Simulation summary

Calculations on orthorhombic Al5Sb3Se3 (Pmm2) with DFT-PBEsol yield a direction-averaged hole mass mh (harmonic mean) of 0.264 m0, a shear modulus (VRH average) of 18.52 GPa, a modulus of elasticity (Hill average) of 47.21 GPa, a Poisson's ratio from the Hill-averaged bulk and shear moduli of 0.274 and an aggregate compressional wave velocity VP of 3.873 km/s.

When unstrained CuSbS2 (Pnma) is measured, the thermal conductivity is 1.5 W/(m K) (300 K). Calculations on chalcostibite copper antimony disulfide (-1.5% equibiaxial strain in (001)) with DFT (r2SCAN) yield a lowest Γ-point phonon frequency excluding acoustic modes (imaginary reported as negative) of 34.66 cm⁻¹, a mean κ_lat (T = 300 K) of 3.393 W/m-K and an average κL at 300 K (isotopically pure) of 3.404 W/m-K.

With WC, we obtain for orthorhombic AgPdSn (Imm2) a N(E) within ~0.2 eV of EF of 0.305 states/eV per atom, an avg. Fermi velocity vF of 10.02 10⁵ m/s, a polarization-averaged intraband plasma energy of 7.027 eV and an orientationally averaged ρλ figure of merit of 10.80 10⁻¹⁶ Ω m².

With r2SCAN+D3(BJ), we obtain for tetragonal In2B3N5 (I-4m2) (at p = 2 GPa) a lowest Γ-point phonon frequency excluding acoustic modes (imaginary reported as negative) of 33.72 cm⁻¹.